Computed values

PBEsol run on In2Sc2LuN5 (Imm2, no. 44) finished: hole eff. mass (directional harmonic avg.) = 0.455 m₀, polycrystalline shear modulus in the Voigt-Reuss-Hill approximation = 118.6 GPa, Hill Young's modulus EH = 295.3 GPa, νH = 0.244, longitudinal acoustic velocity (polycrystalline average) = 6.731 km/s
PBEsol run on IrLiS2 (P-3m1, no. 164) finished: atomic volume = 16 Å³ per atom
PBEsol run on Cu2PrB2 (Fmmm, no. 69) finished: atomic volume = 12 Å³ per atom
HSE06 run on IrTa (Cmmm, no. 65) finished: DOS within ~0.2 eV of EF = 0.543 states/eV per atom, ⟨vF⟩ = 5.815 10⁵ m/s
PBEsol run on Ba2NiCu (R3m), on the lattice of Ba2PtCu finished: DOS within ~0.2 eV of EF = 0.950 states/eV per atom, ⟨vF⟩ = 2.911 10⁵ m/s, ħω_p (directional average) = 3.117 eV, intraband plasma energy for polarisation parallel to the basal plane = 3.188 eV, intraband plasma frequency ωp (E ∥ c) = 2.971 eV, ρ0λ averaged over transport directions = 18.33 10⁻¹⁶ Ω m²
r2SCAN+rVV10+SOC run on Ta3Tl (P4/mmm), at 1.5 GPa finished: DOS within ~0.2 eV of EF = 0.498 states/eV per atom, ⟨vF⟩ = 3.772 10⁵ m/s
HSE06 run on Ba2CaTaSe6 (C2/m) finished: formation energy per atom = -1.5 eV/atom
r2SCAN+D3(BJ) run on trigonal selenium (P3_121, no. 152), -3% biaxial strain in the (0001) plane finished: cell length a = 4.187 angstrom, density ρ = 5.086 g/cm^3, out-of-plane strain normal to (0001) = 1.465 %; vs expt.: unstrained Se (hexagonal (metallic), P3121): density 4.79 g/cm³; unstrained Se (trigonal chain structure, P3121): a = 4.368, c = 4.958 Å (x-ray diffraction)